Calculated properties

V2Al2B (Amm2) by r2SCAN meta-GGA → V/N 13 Å3/atom
CsRbHCl (R3m), (11-20) face, 6.8 Å film by TASK (remark: doubtful: the result may have an error that comes from the set-up or the analysis) → calculated VBM–CBM gap 3.6 eV
cubic magnesium silicide, Co dopant on a Mg site (CoMg), 1 in 16 by HSE03 → calculated width of the largest electronic gap close to EF 0.304 eV, calculated gap between the highest occupied and lowest unoccupied levels 0.304 eV; vs lab value: undoped Mg2Si (Fm-3m): band gap = 0.77 eV (extrapolated to 0 K)
RhZn (Pm-3m), (110) surface, 10.5 Å film by r2SCAN+SOC → surface energy σ 1.9 J/m2
MnAt2 (C2/m) by rVV10 → maximum atom-resolved spin moment 4.483 μ_B
Pd4Cu5 (Immm) by DFT-LDA → V/N 12 Å3/atom
Pd4Te (P-421c) by DFT (PBEsol) → bulk modulus B0 157 GPa
Ga7PAs5Sb (Cm) by r2SCAN meta-GGA → a-axis length 13.36 angstrom, unit-cell edge length b 4.035 angstrom, lattice parameter c 12.09 angstrom
BaMgAgGa (R3m), neutral Xe interstitial, 32-atom cell by HISS → density of states N(E) averaged over approximately EF ± 0.4 eV 0.422 states/eV per atom
CsPbIrH6 (P3m1) by HSE06 hybrid DFT → calculated width of the largest electronic gap close to EF 2.933 eV, calculated gap between the highest occupied and lowest unoccupied levels 2.933 eV
ordered GaP0.25Sb0.75 (P-43m) by DFT (PBEsol) → V/N 26 Å3/atom
SrPtZn (P4/nmm) by r2SCAN meta-GGA → density of states N(E) averaged over approximately EF ± 0.4 eV 0.330 states/eV per atom
In7P2As2Sb3 (P1), Te substituting for Sb (site 1 of 3), 1 in 6 by MS0 → calculated gap between the highest occupied and lowest unoccupied levels 0.000 eV
Nb2CuSi2 (Immm), (1 0 0) face, 12.8 Å film by HSE06 hybrid DFT → workfunction 4.3 eV
tantalum diselenide, Cl dopant on a Se site (ClSe) in a sheet, 1 in 24 by HSE06 hybrid DFT (remark: doubtful) → workfunction 5.5 eV
silver aluminum telluride (I-42d), P dopant on an Ag site (PAg), 1 in 8 by r2SCAN+rVV10 (remark: doubtful: it includes the strain energy of another functional's geometry) → energy of substitution 2.4 eV
YIr2P2 (P4/nmm), (1 0 0) face, 4.1 Å film by PET-MAD-S 1.6 (machine-learned potential) → surface energy σ 1.3 J/m2
V2Ni3 (Cmcm), (001) surface, 4.1 Å film by DFT (PBEsol) → density of states N(E) averaged over approximately EF ± 0.2 eV 1.438 states/eV per atom, spin polarisation near the Fermi level 10.39 %, maximum atom-resolved spin moment 0.314 μ_B
Pt2Te3 (C2/m), Ge substituting for Pt (next to 3 Pt and 3 Te), 1 in 12 by r2SCAN+SOC → density of states N(E) averaged over approximately EF ± 0.4 eV 0.358 states/eV per atom
Sc2InGaO6 (R3), neutral In vacancy (VIn), 40-atom cell by r2SCAN meta-GGA → average outward displacement of the defect's nearest neighbors 0.177 angstrom, largest displacement of a host atom 0.288 angstrom
Ca2PtAu (Amm2), (0 1 0) face, 5.8 Å film by HSE12s (remark: doubtful: it includes the strain energy of another functional's geometry) → surface energy σ 0.9 J/m2
Ti3Co4Al (P4/mmm), Zn dopant on an Al site (ZnAl), 1 in 4 by DFT (PBEsol) → density of states N(E) averaged over approximately EF ± 0.4 eV 0.870 states/eV per atom, spin polarisation near the Fermi level 18.13 %, net spin magnetisation per cell 8.741 μ_B, maximum atom-resolved spin moment 0.653 μ_B
monoclinic Ba2BiTaO6, P dopant on an O site (PO) (4-fold site), 1 in 18 by DFT (PBEsol) → net spin magnetisation per cell 1 μ_B, maximum atom-resolved spin moment 0.463 μ_B
Ba2SeTe (P4/mmm), (110) surface, 6.8 Å film by r2SCAN meta-GGA → ionization potential 4.5 eV
Y3Au2Ag3 (P-62m), (10-10) face, 19.1 Å film by rev-vdW-DF2 → density of states N(E) averaged over approximately EF ± 0.2 eV 0.743 states/eV per atom
RaSnF6 (R-3), neutral He interstitial, 24-atom cell, from the pure elements by HSE06 hybrid DFT → formation energy E_f 0.7 eV
Sc5AsTe5 (C2/m) by WC → density of states N(E) averaged over approximately EF ± 0.4 eV 0.400 states/eV per atom
La5CoSn (P4/mmm) by vdW-DF-C09 → density of states N(E) averaged over approximately EF ± 0.4 eV 1.188 states/eV per atom
Mg6Pd2Cu (P-3m1), (11-20) face, 6.9 Å film by DFT (PBEsol) → density of states N(E) averaged over approximately EF ± 0.2 eV 0.509 states/eV per atom
Ba2Pt3PdGa4 (C222), neutral Pd antisite on the Ga site (PdGa) (site 1 of 3), 30-atom cell, from the pure elements by WC (remark: doubtful: it includes the strain energy of another functional's geometry) → formation energy E_f 0.7 eV
HfTiVSi2Ge (Pmmn) by DFT (PBEsol) (remark: doubtful: the cell and its end members may not have kept one structure) → alloy formation enthalpy from the Cmmm parent compounds Ti2VSi2Ge and Hf2VSi2Ge 9.357 meV atom⁻¹
Cs2SbSnH (P-1), neutral interstitial Sb (Sb_i), 30-atom cell, from the pure elements by MACE-MPA-0+D3(BJ) (machine-learned potential) → formation energy E_f 0.7 eV